Computed values

## IrRuO4 in P2_1/c, 1/1 superlattice
DFT (r2SCAN) results
ΔH_f: -1.0 eV per atom

## USbAsO6 in Cm, 1 + 1 superlattice
rVV10 results
ΔH_f: -2.2 eV per atom

## YBiO3 in P3m1, 1 + 1 superlattice
DFT-LDA results
remark: doubtful: it includes the strain energy of another functional's geometry
ΔH_f: -2.6 eV per atom

## NiPtO4 in P-3m1, 1/1 superlattice
DFT (r2SCAN) results
remark: doubtful: it includes the strain energy of another functional's geometry
ΔH_f: -0.6 eV per atom

## Hf4ZrTiN2 in Cmmm, 2/2 superlattice
DFT (PBEsol) results
ΔH_f: -1.0 eV per atom

## cubic CaGeO3 perovskite in Pm-3m
SCAN results
ΔH_f: -2.5 eV per atom
observed: CaGeO3 (P-1): formation enthalpy = -1280 kJ/mol (298 K, thermochemical tables)

## TiFe4Zn in F-43m
DFT (r2SCAN) results
remark: doubtful: it includes the strain energy of another functional's geometry
ΔH_f: 0.0 eV per atom

## NaLiSc2S4 in P3m1, 1/1 superlattice
vdW-DF2 results
ΔH_f: -2.0 eV per atom

## GdLuTi4Ir4 in P4/nmm, 2/2 superlattice
hybrid DFT (HSE06) results
remark: doubtful: it includes the strain energy of another functional's geometry
ΔH_f: -0.9 eV per atom

## Heusler TiCo2Si
PET-OMat-S (machine-learned potential) results
ΔH_f: -0.7 eV per atom
observed: formation enthalpy = -245 kJ/mol (give or take 0.018, at 298 K, by direct synthesis calorimetry)

## CsCl-type VFe
DFT-LDA results
remark: doubtful: it includes the strain energy of another functional's geometry
ΔH_f: -0.2 eV per atom

## RhSnPb in Pba2, 2 + 2 superlattice
optPBE-vdW results
remark: doubtful: it includes the strain energy of another functional's geometry
ΔH_f: -0.2 eV per atom